With PBEsol, we obtain for Ga5N2PSb2 (R3m) (at 7.5 GPa) a volume per atom of 16.6 Å³/atom.

With SevenNet-0 (machine-learned potential), we obtain for Bi3O (P6_3/mcm) a volume per atom of 24.0 Å³/atom.

Calculations on Cs4RbAuO2Se (P4/mmm) with HSE06 yield a volume per atom of 36.9 Å³/atom.

With r²SCAN, we obtain for KGaBiH (P3m1) a volume per atom of 26.0 Å³/atom.

With MACE-MPA-0 (machine-learned potential), we obtain for Nb2CN (P-3m1) a volume per atom of 11.1 Å³/atom.

Calculations on TlAt (Fm-3m) with LAK yield a volume per atom of 49.0 Å³/atom.

With r²SCAN, we obtain for Ti3Pt3Ge2Si (Imm2) (-1.6% isotropic strain within the (001) plane) a volume per atom of 17.1 Å³/atom.

With PBEsol, we obtain for FeNi9Pd2 (P4/mmm) a volume per atom of 11.2 Å³/atom.

With PET-OMat-S (machine-learned potential), we obtain for YInMn2O7 (Imma) a volume per atom of 11.2 Å³/atom.

Calculations on PtAg (R-3m) (+1% isotropic strain within the (0001) plane) with MS1 yield a volume per atom of 15.8 Å³/atom.

Calculations on NaAg2ScCl6 (R3) with PBEsol yield a volume per atom of 23.1 Å³/atom.

Calculations on KNaMnCl6 (P312) with HISS yield a volume per atom of 28.9 Å³/atom.

With r²SCAN, we obtain for ordered Sr0.5Ca0.5F2 (Cmcm) a volume per atom of 17.8 Å³/atom.

With PET-OMat-S (machine-learned potential), we obtain for SnZrO3 (Amm2) a volume per atom of 14.9 Å³/atom.

With MACE-MPA-0 (machine-learned potential), we obtain for SrNiO2 (Cmcm) a volume per atom of 13.9 Å³/atom. Experimentally, it has a volume of 14.34 Å³/atom (diffraction).

With PET-OMAD-S (machine-learned potential), we obtain for AuZnInSe3 (Cc) (ordering with P1 symmetry, 71% of pairs unlike) a volume per atom of 25.4 Å³/atom.